triclinic KSbSe2 (space group P-1); HSE06, corrected for spin-orbit coupling; calculated electronic band gap 1.84 eV
A15 V3Ga (space group Pm-3n); DFT-r2SCAN; atomization energy per atom 4.45 eV per atom
orthorhombic BiMn2O5 (space group Pbam); optB86b-vdW; shear modulus (isotropic average) 72.4 GPa; polycrystalline Young's modulus E 187 GPa; isotropic Poisson ratio ν 0.293; elastic tensor component C11 175 GPa; elastic tensor component C12 108 GPa; elastic tensor component C13 98.2 GPa
Ce3Pd3Bi4 (space group I-43d); MS2; lattice parameter along the a axis 9.895 Å; vs observed: a = 10.058 Å (cubic Y3Sb4Au3 type, XRD)
MoI2 (space group Cmce); DFT-r2SCAN; atomization energy per atom 3.19 eV per atom
SrB6 (space group Pm-3m); optB86b-vdW; cell volume per atom 10.5 A^3/atom
ErPt3 (space group Pm-3m); revTPSS; lattice parameter along the a axis 4.039 Å; vs observed: a = 4.052 Å (X-ray powder diffraction)
rutile SnO2 (space group P42/mnm), using the r²SCAN-relaxed structure; DFT-HSE06; calculated electronic band gap 2.84 eV; vs observed: band gap = 3.8 eV (rutile, powder, UV-vis-NIR diffuse reflectance)
monoclinic HfO2 (space group P21/c); RPBE; lattice parameter along the a axis 5.203 Å; lattice constant b 5.241 Å; c 5.402 Å; unit-cell angle β 99.69 °; vs observed: a = 5.117, b = 5.175, c = 5.291 Å (on the paper's own axes)
orthorhombic CaH2; DFT-HSE06; calculated smallest valence-to-conduction band separation at the same k-point 4.87 eV
hexagonal Mn3Sn (space group P63/mmc); DFT-r2SCAN; atomization energy per atom 3.27 eV per atom
ZrCl3 (space group P63/mcm); vdW-DF3-opt2; magnetic moment 0.00 Bohr magnetons per atom
B33 ZrNi (space group Cmcm); r2SCAN+rVV10; cell volume per atom 16.4 A^3/atom; vs observed: volume = 16.65 Å³/atom (diffraction)
CsCl-type TlBr (space group Pm-3m); DFT-r2SCAN; cell volume per atom 31.9 A^3/atom; vs observed: volume = 31.52 Å³/atom (diffraction)
chalcopyrite CdGeAs2; DFT-HSE06; shear modulus (isotropic average) 32.4 GPa; polycrystalline Young's modulus E 82.6 GPa; isotropic Poisson ratio ν 0.277; elastic tensor component C11 94.0 GPa; elastic tensor component C12 45.5 GPa; elastic tensor component C13 48.1 GPa; vs observed: shear modulus = 28 GPa, Young's modulus = 76 GPa, Poisson's ratio = 0.315, C11 = 98 GPa (single crystal), C12 = 59.6 GPa (chalcopyrite, single crystal, 290 K, ultrasonic wave velocity), C13 = 59.7 GPa (chalcopyrite, single crystal, 290 K, ultrasonic wave velocity)
pyrite-type MnTe2 (space group Pa-3); PBE+U (remark: in its own antiferromagnetic order); magnetic moment 0.00 Bohr magnetons per atom
7M weberite Ca2Ta2O7; HSEsol; cell volume per atom 12.6 A^3/atom; vs observed: Ca2Ta2O7 (Fd-3m): volume = 12.67 Å³/atom (diffraction)
pyrochlore Yb2Ti2O7; SCAN; elastic tensor component C33 376 GPa; elastic tensor component C44 105 GPa; elastic tensor component C66 105 GPa
Pd3Pb (space group Pm-3m); DFT-r2SCAN; atomization energy per atom 4.10 eV per atom
monoclinic Tl2Hg3Te4 (space group C2/c); revPBE (remark: it relaxed far from the starting structure); E_f -0.18 eV per atom
beta-Ba2TiO4; HSE06+D3; calculated smallest valence-to-conduction band separation at the same k-point 6.01 eV
A15 Nb3Ge; BEEF-vdW; cell volume per atom 17.2 A^3/atom; vs observed: volume = 17.25 Å³/atom (diffraction)
chalcopyrite CuAlTe2; B3LYP; cell volume per atom 29.0 A^3/atom
orthorhombic BaMgF4 (space group Cmc21); DFT-PBE; elastic tensor component C33 92.2 GPa; elastic tensor component C44 18.8 GPa; elastic tensor component C66 28.2 GPa
MnSiO3 clinopyroxene; r2SCANh; calculated electronic band gap 3.77 eV
permingeatite (Cu3SbSe4); HSE06, corrected for spin-orbit coupling; calculated electronic band gap 0.20 eV; vs observed: band gap = 0.3 eV (polycrystal, Goldsmid-Sharp thermal gap from the measured Seebeck maximum)
orthorhombic Sm4GaSbS9 (space group Aea2); rev-vdW-DF2; cell volume per atom 22.6 A^3/atom; vs observed: volume = 22.52 Å³/atom (293 K, diffraction)
phenakite-type Li2MoO4; HSE06+D3; calculated electronic band gap 6.11 eV
cubic ScN; DFT-PBE; E_f -1.91 eV per atom; vs observed: formation enthalpy = -68 kcal/mol (298 K)
InBr (space group Cmcm); DFT-r2SCAN; static dielectric constant κ 54.7; vs observed: static permittivity = 34.7
orthorhombic CaCl2 (space group Pnnm); DFT-PBE; lattice parameter along the a axis 6.434 Å; lattice constant b 6.478 Å; c 4.195 Å; vs observed: a = 6.261, b = 6.429, c = 4.167 Å (298 K, X-ray powder diffraction, on the paper's own axes)
rhombohedral KIO3; r2SCAN0; E_f -0.90 eV per atom; vs observed: KIO3 (P1): formation enthalpy = -501.4 kJ/mol (298 K)